crystal, symmetry, case, functional, remark, result, measured
GeSi2, C2/m, "+3% uniaxial strain along [100], other dimensions held", DFT (LDA), doubtful: the gap is so narrow that the bands may be inverted, mh* (harmonic average over directions) 0.190 m_e, -
ordered Cd0.5Zn0.5S, P3m1, +3% [11-20] uniaxial strain, PW91, -, mh* (harmonic average over directions) 0.408 m_e; strain energy 3.671 meV atom⁻¹; uniaxial stress σ (positive in tension) 1.640 GPa, -
GeSi5, Pmma, at 3 GPa, DFT-PBE, -, mh* (harmonic average over directions) 0.203 m_e, -
AlBN2, P-6m2, -, DFT-r2SCAN, doubtful, mh* (harmonic average over directions) 1.922 m_e, -
cubic cesium lead bromide, -, +1.5% [110] uniaxial strain, DFT-PBEsol, -, mh* (harmonic average over directions) 0.136 m_e; strain energy 0.358 meV atom⁻¹; uniaxial stress σ (positive in tension) 0.215 GPa, "unstrained CsPbBr3 (Pnma): hole mass 0.24 m_e (single crystal, angle-resolved photoelectron spectroscopy)"
YScInN3, P3m1, -, DFT (LDA), doubtful, mh* (harmonic average over directions) 0.415 m_e, -
MgZn2Te3, P63mc, lattice parameters set to CdZn2Te3 values, DFT-PBEsol, -, mh* (harmonic average over directions) 0.258 m_e, -
α-aluminum hydride, -, -, DFT-r2SCAN, doubtful, mh* (harmonic average over directions) 2.053 m_e, -
CdSnO3, C2/m, -, DFT-PBEsol, doubtful, mh* (harmonic average over directions) 2.965 m_e, -
CO2, P6222, -, mBJ, doubtful, mh* (harmonic average over directions) 2.304 m_e, -
Sr4Cl5F3, P-43m, lattice parameters set to Ca4Cl5F3 values, DFT-PBEsol, doubtful, mh* (harmonic average over directions) 1.056 m_e, -
Li4AgCl5, R-3m, +2% [11-20] uniaxial strain, DFT (LDA), doubtful, mh* (harmonic average over directions) 2.268 m_e, -
Pb3SnTi2O9, P4/mmm, -, DFT-r2SCAN, doubtful, mh* (harmonic average over directions) 0.506 m_e, -
21R-silicon carbide, -, "under biaxial strain of +3.6% in the (0001) plane, other dimensions fixed", DFT-PBE, -, mh* (harmonic average over directions) 0.503 m_e; strain energy 45.58 meV atom⁻¹; direction-averaged in-plane stress σip (positive for tension) 17.91 GPa, "unstrained SiC (6H, P63mc): hole mass 1 m_e (single overall value)"
delafossite LuAgO2, -, -, DFT-r2SCAN, doubtful, mh* (harmonic average over directions) 0.778 m_e, -
Ge2SiN4, Cc, "under biaxial strain of -1.5% in the (001) plane, other dimensions fixed", DFT-PBEsol, doubtful, mh* (harmonic average over directions) 1.341 m_e; strain energy 8.994 meV atom⁻¹, -
CdZrO2Br2, P4mm, at 4 GPa, r²SCAN+rVV10, -, mh* (harmonic average over directions) 1.548 m_e, -
ScIn3O6, R3, -, DFT-PBE, doubtful, mh* (harmonic average over directions) 2.019 m_e, -
B2NP, R3m, -, DFT (LDA), doubtful: the gap is so narrow that the bands may be inverted, mh* (harmonic average over directions) 0.304 m_e, -
HfO2 (hafnium oxide), Pca21, -1.6% [010] uniaxial strain, SCAN, -, mh* (harmonic average over directions) 2.229 m_e, -
NaY2FeO6, R-3, +3% [0001] uniaxial strain, PBEsol+U, -, mh* (harmonic average over directions) 3.148 m_e; maximum site-projected spin moment 3.083 Bohr magnetons, -
CuGaAsCl, I212121, at 8 GPa, PBE+D3(BJ), -, mh* (harmonic average over directions) 0.426 m_e, -
AlGa3P4, P-43m, -2.4% biaxial strain in the (001) plane, WC, -, mh* (harmonic average over directions) 0.247 m_e, -
ordered Hf0.25Zr0.75O2, C2/c, -, DFT-PBE, doubtful, mh* (harmonic average over directions) 1.742 m_e, -
Ba3Sn2O7, I4/mmm, -, DFT-r2SCAN, doubtful, mh* (harmonic average over directions) 1.482 m_e, -
cubic perovskite yttrium orthoaluminate, Pm-3m, -, DFT-PBEsol, -, mh* (harmonic average over directions) 0.763 m_e, -
Al6N5P, Cm, -2% equibiaxial strain in (001), DFT-r2SCAN, doubtful, mh* (harmonic average over directions) 0.381 m_e, -
ordered Cd0.8Hg0.2S, P3m1, +0.8% [0001] uniaxial strain, DFT-PBEsol, -, mh* (harmonic average over directions) 0.251 m_e; strain energy 0.278 meV atom⁻¹; uniaxial stress σ (positive in tension) 0.529 GPa, -
LaBiAl2O6, I-42m, -, DFT-PBEsol, -, mh* (harmonic average over directions) 1.207 m_e, -
Cs2SnBr3I3, Fmm2, -, MS2, doubtful, mh* (harmonic average over directions) 0.741 m_e, -
CdHgZn2S4, P3m1, at 8 GPa, DFT-PBE, -, mh* (harmonic average over directions) 0.361 m_e, -
InGaAlN3, Cm, sheared by +2.25% between the [001] and [010] axes, DFT-PBE, -, mh* (harmonic average over directions) 0.358 m_e; strain energy 1.824 meV atom⁻¹; shear component of the stress tensor 2.049 GPa, -